{"formula": "Au2GeO3", "sg": "#9", "xc": "MACE-MPA-0+D3(BJ) (machine-learned potential)", "formation enthalpy [eV per atom]": -0.71}
{"formula": "B2Al2NAsP2", "sg": "#5", "xc": "MS1", "formation enthalpy [eV per atom]": -0.44}
{"formula": "Pt2FeMg", "sg": "#123", "case": "-0.5% isotropic strain within the (001) plane", "xc": "rVV10", "average volume per atom [Å3/atom]": 15.2}
{"formula": "SNF", "sg": "#114", "case": "under 2 GPa pressure", "xc": "r2SCAN+D3(BJ)", "average volume per atom [Å3/atom]": 13.1}
{"formula": "molybdenum diboride (MoB2)", "sg": "#59", "xc": "r²SCAN", "average volume per atom [Å3/atom]": 9.5, "experimental value": "MoB2 (P6/mmm): volume = 8.14 Å³/atom (diffraction)"}
{"formula": "Mg2SiSe4", "sg": "#121", "xc": "HSEsol+SOC", "computed energy gap [eV]": 3.55}
{"formula": "Ga6Se5S", "sg": "P3m1", "xc": "r2SCAN+D3(BJ)", "lattice parameter a [angstrom]": 3.727, "unit-cell edge length c [angstrom]": 23.95, "calculated density [g/cm³]": 4.870, "average nearest-neighbour interatomic distance [angstrom]": 2.428, "minimum distance from Ga to its nearest neighbors [angstrom]": 2.372, "distance from Ga to its farthest first-shell neighbor [angstrom]": 2.448}
{"formula": "PbCdSnS3", "sg": "P3m1", "xc": "GGA-PBEsol", "formation enthalpy [eV per atom]": -0.51}
{"formula": "ordered Ba0.5Ca1.5SnBi", "sg": "#69", "xc": "r2SCAN+SOC", "remark": "doubtful: it includes the strain energy of another functional's geometry", "mixing energy relative to Ca2SnBi and Ba2SnBi in the P4/mmm structure [meV atom⁻¹]": 52.32}
{"formula": "InAg2O4", "sg": "#88", "xc": "BEEF-vdW", "density of states N(E) averaged over approximately E_F ± 0.4 eV [states/eV per atom]": 0.482}
{"formula": "CuCaSr2", "sg": "#99", "case": "at the lattice parameters of Sr2CaAu", "xc": "GGA-PBEsol", "computed energy gap [eV]": 0.00}
{"formula": "rutile SnO2", "sg": "P42/mnm", "case": "-3% uniaxial strain along [001]", "xc": "r²SCAN", "lowest zone-centre optic mode frequency (negative when imaginary) [cm⁻¹]": 110.9}
{"formula": "LaSH", "sg": "#187", "xc": "WC", "average volume per atom [Å3/atom]": 17.7}
{"formula": "Al6RuTi", "sg": "#123", "xc": "PET-OMAD-S (machine-learned potential)", "average volume per atom [Å3/atom]": 14.8}
{"formula": "Ru2LaGeP", "sg": "#107", "case": "at the lattice parameters of SrRu2GeP", "xc": "SCAN", "computed energy gap [eV]": 0.00}
{"formula": "RuZrLiP", "sg": "#216", "xc": "GGA-PBEsol", "remark": "without LO-TO splitting", "highest optical phonon frequency at Γ [cm⁻¹]": 418}